{"compound": "orthorhombic MgZnTe2", "space_group": "Pmn21, #31", "method": "DFT-LDA", "calculated smallest direct gap [eV]": 1.544}
{"compound": "rhombohedral GeSn4C5", "space_group": "R3m, #160", "method": "GGA-PBEsol", "energy of formation [eV per atom]": 0.89}
{"compound": "monoclinic Cd3HgTe4", "space_group": "Cm, #8", "method": "GGA-PBEsol", "volume [Å³ per atom]": 34.3}
{"compound": "trigonal PbZnSeTe", "space_group": "P3m1, #156", "method": "GGA-PBE", "volume [Å³ per atom]": 34.2}
{"compound": "Sc3C2Cl", "space_group": "P-3m1", "method": "SevenNet-0 (machine-learned potential)", "bulk modulus [GPa]": 116}
{"compound": "rhombohedral Zr3O", "space_group": "R-3c, #167", "method": "SevenNet-0 (machine-learned potential)", "energy of formation [eV per atom]": -1.37}
{"compound": "cubic Pb2AlTaO6", "space_group": "Fm-3m, #225", "method": "r2SCAN+rVV10", "volume [Å³ per atom]": 12.0}
{"compound": "orthorhombic MgGeN2", "method": "GGA-PBE", "remark": "doubtful: it includes the strain energy of another functional's geometry", "energy of formation [eV per atom]": -0.54}
{"compound": "La2NiO4", "space_group": "Fmmm", "method": "MACE-MPA-0 (machine-learned potential)", "volume [Å³ per atom]": 13.6, "expt.": "La2NiO4 (Cmce): volume 13.46 Å³/atom (diffraction)"}
{"compound": "Ga2AlN3", "space_group": "P3m1", "system": "+1.5% biaxial strain in the (0001) plane", "method": "MACE-MPA-0+D3(BJ) (machine-learned potential)", "lowest optical phonon at the zone centre (negative if imaginary) [cm⁻¹]": 112.7}
{"compound": "tetragonal NiIr", "space_group": "P4/mmm, #123", "method": "DFT-LDA", "density of states within about 0.4 eV of the Fermi level [states/eV per atom]": 1.428}
{"compound": "hexagonal RuTiCN", "space_group": "P63mc, #186", "method": "vdW-DF-cx", "density of states within about 0.2 eV of the Fermi level [states/eV per atom]": 0.439}
{"compound": "rhombohedral LaYGa2O6", "space_group": "R32, #155", "system": "at a pressure of 5 GPa", "method": "GGA-PBE", "lattice constant a [Å]": 5.499, "lattice constant c [Å]": 13.14, "density [g/cm³]": 6.708, "mean distance to the nearest neighbour [Å]": 2.042, "shortest distance from Ga to its first shell of neighbours [Å]": 1.970, "longest distance from Ga to its first shell of neighbours [Å]": 1.994}
{"compound": "tetragonal ThTc2Si2", "space_group": "I4/mmm, #139", "system": "(001) plane strained biaxially by -0.8%", "method": "r2SCAN+SOC", "calculated band gap [eV]": 0.00}
{"compound": "tetragonal TaSF2", "space_group": "P4/mmm, #123", "system": "(001) plane strained biaxially by +1%", "method": "DFT-LDA", "volume [Å³ per atom]": 19.0}
{"compound": "cubic PtCuIr", "space_group": "F-43m, #216", "method": "PET-OMat-S (machine-learned potential)", "energy of formation [eV per atom]": 0.56}